Simulation summary

1. Pt<sub>2</sub>Al<sub>3</sub> intermetallic [P-3m1]: r2SCAN formation energy per atom -1.09 eV per atom [lab value: formation enthalpy = -475 kJ/mol, or -0.9846 eV/atom (quoted from the de Boer and Pretorius compilations)]
2. La3LuSe6 [Pnnm]: r2SCAN formation energy per atom -2.30 eV per atom
3. ordoñezite (zinc antimonate): r2SCAN formation energy per atom -1.61 eV per atom
4. Mn5Si3-type pentatitanium trisilicide: PET-OMat (a learned potential that was trained on PBE), at its own relaxed structure and not DFT's formation energy per atom -0.77 eV per atom [lab value: formation enthalpy = -138.4 kcal/mol (298 K)]
5. As<sub>2</sub>K<sub>3</sub>S<sub>8</sub>Sm [C2/c]: PBEsol formation energy per atom -0.92 eV per atom
6. sodium zinc tin sulfide (Na<sub>2</sub>ZnSn<sub>2</sub>S<sub>6</sub>) [Fdd2]: revPBE+D3 formation energy per atom -0.74 eV per atom
7. cubic perovskite barium iridate: HSE06, corrected for spin-orbit coupling formation energy per atom -1.55 eV per atom
8. TmAu<sub>3</sub> intermetallic [Pmmn]: HSE06+D3 formation energy per atom -0.78 eV per atom
9. pyrite-type OsS2 [Pa-3]: vdW-DF2 formation energy per atom -0.33 eV per atom [lab value: formation enthalpy = -35 kcal/mol (298 K)]
10. zirconium nickel tin half-Heusler: r²SCAN+D3 formation energy per atom -0.77 eV per atom
11. cerium hexaboride (CeB<sub>6</sub>) [Pm-3m]: LDA formation energy per atom -0.49 eV per atom [lab value: formation enthalpy = -81 kcal/mol (298 K)]
12. rhenium phosphide (Re<sub>2</sub>P) [Pnma]: BLYP formation energy per atom -0.11 eV per atom
13. rock-salt silver chloride: PET-OMATPES (a learned potential that was trained on r²SCAN), at its own relaxed structure and not DFT's formation energy per atom -0.62 eV per atom [lab value: formation enthalpy = -127 kJ/mol (cubic, 298 K)]
14. zircon-type ScPO4 [I41/amd]: r²SCAN+D3 formation energy per atom -3.21 eV per atom
15. LiLuF4 [I41/a]: PBE+D3 formation energy per atom -3.73 eV per atom
16. rock-salt zirconium nitride: BEEF-vdW, with its ensemble's spread formation energy per atom -1.66 eV per atom [lab value: formation enthalpy = -365.3 kJ/mol, or -1.893 eV/atom (298 K, NIST-JANAF thermochemical tables)]
17. Fe3Al2Si3O12 [Ia-3d]: PBE formation energy per atom -2.20 eV per atom [lab value: formation enthalpy = -2.7287 eV/atom (almandine, 298 K, assessed for consistency with phase equilibria)]
18. thortveitite-type manganese pyrophosphate: LDA formation energy per atom -2.15 eV per atom
19. ilmenite-type sodium bismuthate: rev-vdW-DF2 formation energy per atom -1.26 eV per atom
20. CdCl2-type nickel iodide [R-3m]: rev-vdW-DF2 formation energy per atom -0.12 eV per atom [lab value: formation enthalpy = -86 kJ/mol (298 K)]
21. O<sub>11</sub>Pr<sub>2</sub>Te<sub>4</sub> [C2/c]: PBEsol formation energy per atom -1.84 eV per atom
22. gallium fluoride (GaF<sub>3</sub>) [R-3c]: vdW-DF2 formation energy per atom -2.72 eV per atom [lab value: formation enthalpy = -278 kcal/mol (single crystal, 298 K)]
23. iseite (Mn<sub>2</sub>Mo<sub>3</sub>O<sub>8</sub>): vdW-DF-cx formation energy per atom -1.90 eV per atom
24. ottemannite tin sesquisulfide [Pnma]: PET-MAD (a learned potential that was trained on r²SCAN), at its own relaxed structure and not DFT's formation energy per atom -0.48 eV per atom [lab value: formation enthalpy = -263.59 kJ/mol, or -0.54639 eV/atom (298 K)]